trigonal MnVAsSb (P3m1, no. 156) by PBE (remark: doubtful: it includes the strain energy of another functional's geometry) => ΔE_f -0.13 eV/atom
Pr7V4C9 (C2/m) by PBE => lattice parameter a 11.82 angstrom, b-axis length 5.372 angstrom, lattice parameter c 12.05 angstrom, cell angle beta (conventional cell) 109.3 °
rhombohedral PtAu (R3̄m, no. 166) by r2SCAN => cell volume per atom 16.3 Å3/atom
orthorhombic HfTiSi₄ (F222, no. 22), 5 GPa by PBE => density of states within about 0.2 eV of the Fermi energy 0.342 states/eV per atom
NiAl2 (P-3m1) by PBEsol (remark: without LO-TO splitting) => highest Γ-point phonon frequency 361 1/cm
rhombohedral KLiNb₂O₆ (R3, no. 146) by WC (remark: without LO-TO splitting) => highest Γ-point phonon frequency 905 1/cm
monoclinic PdNi₃Sn₂Si₂ (Pm, no. 6), (001)-plane biaxial strain: -0.5% by PBEsol => cell volume per atom 15.0 Å3/atom
rhombohedral Al₂NP (R3m, no. 160) by SevenNet-0 (machine-learned potential) => G_H 35.56 GPa, modulus of elasticity (Hill average) 93.60 GPa, stiffness matrix element C11 108.0 GPa, stiffness matrix element C12 35.88 GPa, stiffness matrix element C13 81.88 GPa, stiffness matrix element C33 268.9 GPa
orthorhombic Ag₅PS₄Cl₂ (Amm2, no. 38) by RPBE (remark: doubtful) => directional harmonic mean hole mass ⟨1/m_h*⟩⁻¹ 1.387 m0
tetragonal TaVTe₈ (P422, no. 89), (110)-plane biaxial strain: +3.6% by PBE => cell volume per atom 31.6 Å3/atom
HfSiO4 (F-43m) by PBE => ΔE_f -3.09 eV/atom; vs lab value: HfSiO4 (I41/amd): formation enthalpy -2050 kJ/mol (powder, 298 K, drop solution calorimetry)
ZrTiO4 (Cm), +1% biaxial strain in the (001) plane by rigid-ion Morse (force field) (remark: doubtful) => cell volume per atom 14.0 Å3/atom
orthorhombic HfTi₃O₈ (C222, no. 21), (001)-plane biaxial strain: -3% by PBEsol (remark: doubtful) => directional harmonic mean hole mass ⟨1/m_h*⟩⁻¹ 2.160 m0
InAlSb2 (P-4m2) by HSE06@PBE => calculated minimum direct band gap 1.066 eV
B2 rubidium iodide, 1 GPa by PBE => one-third of the trace of the high-frequency dielectric tensor 3.282; vs lab value: RbI (rock-salt, Fm-3m) at ambient pressure: electronic permittivity 2.63 (square of optical refractive index)
half-Heusler niobium iron antimonide by PBE => lowest zone-center optical phonon frequency (negative if imaginary) 200.9 1/cm
trigonal BaMg₂Sb₂ (P3̄m1, no. 164) by MACE-MPA-0 (machine-learned potential) => cell volume per atom 32.7 Å3/atom; vs lab value: volume 31.92 Å³/atom (diffraction)
trigonal TiYO₃ (P3m1, no. 156), 20 GPa by PBE => cell volume per atom 10.8 Å3/atom; vs lab value: TiYO3 (Pnma) at ambient pressure: volume 11.55 Å³/atom (293 K, diffraction)
GeBiGaSe4 (I-4m2) by optB88-vdW => density of states within about 0.2 eV of the Fermi energy 0.307 states/eV per atom
orthorhombic YAlPb (Cmcm, no. 63) by SevenNet-l3i5 (machine-learned potential) (remark: doubtful: it relaxed to a cell whose proportions differ from the given one's by over 8%) => K_0 63 GPa
tetragonal HfO₂ (hafnium(IV) oxide) (P4₂/nmc, no. 137), +4.5% [100]/[001] shear strain by HSE06@PBE => calculated minimum direct band gap 6.621 eV; vs lab value: unstrained HfO2 (monoclinic, P21/c): smallest direct gap 5.61 eV (powder, 300 K, diffuse reflectance)
chalcopyrite CGSe, (001)-plane biaxial strain: -1.5% by PET-OMAD-S+D3(BJ) (machine-learned potential) => lowest zone-center optical phonon frequency (negative if imaginary) 51.59 1/cm
trigonal AuCuSnBi (P3m1, no. 156) by PET-OMat-S (machine-learned potential) => K_0 70 GPa
orthorhombic HfWO₄ (Pmn2₁, no. 31) by PBE => ΔE_f -2.51 eV/atom